Computed values

crystal & symmetry & system & lab value & method & remark & ionization energy [eV] \\
\hline
tetragonal ordered SrSe$_{0.8}$Te$_{0.2}$(001) surface & #87 & 6.3 Å thick film & - & r2SCAN & - & 4.81 \\
tetragonal Ba$_2$YO$_3$F(100) surface & #129 & 6.5 Å thick film & - & HSE06 & - & 4.36 \\
monoclinic LaTl$_5$Te$_4$ (lanthanum thallium telluride) & #12 & (010) face, 9.2 Å thick film & - & r2SCAN & - & 4.59 \\
trigonal SrRuFeO$_6$ (strontium ruthenium iron oxide) & #149 & (11-20) face, 5.0 Å thick film & - & r2SCAN & - & 5.99 \\
tetragonal Pb$_4$CdS$_3$Se$_2$(100) surface & #107 & 4.2 Å thick film & - & TASK & - & 5.22 \\
tetragonal PH$_4$Br & #129 & 2D form, 2L & - & HSE06+D3 & - & 7.76 \\
tetragonal FrNaH$_2$ (francium sodium hydride) & #129 & (100) face, 13.5 Å thick film & - & r2SCAN+SOC & - & 3.82 \\
tetragonal ordered HgSe$_{0.2}$Te$_{0.8}$(100) surface & #82 & 5.1 Å thick film & - & HSE06 & - & 5.76 \\
orthorhombic ordered ZrS$_{1.5}$Se$_{0.5}$ & #31 & 2D form, 2L & ZrS1.5Se0.5 (alloy, P-3m1): ionisation energy 6.74 eV ((001) face, photoemission threshold) & LDA & doubtful & 6.26 \\
GeRhTe$_3$ & - & 2D form & - & r2SCAN+D3(BJ)-ATM & - & 5.12 \\
monoclinic BaAuSbSe$_3$(010) surface & #11 & 6.1 Å thick film & - & HISS+SOC & doubtful: this k-mesh is coarse for a metal & 5.35 \\
tetragonal Mg$_3$BN$_3$(110) surface & #123 & 8.7 Å thick film & - & r2SCAN & - & 3.88 \\
Ba2MgF6 & I4/mmm & (100) surface, 4.0 Å film & - & HSE06 & - & 9.49 \\
GeSe & R-3m & sheet, 3 layers & GeSe (orthorhombic layered, Pnma): ionisation energy 5.48 eV (XPS) & rVV10 & doubtful & 4.29 \\
LaPtAs & I41md & (110) surface, 7.4 Å film & - & r2SCAN+SOC & - & 3.58 \\
BeZn2SeTe2 & P3m1 & (11-20) surface, 6.1 Å film & - & r2SCAN & - & 5.76 \\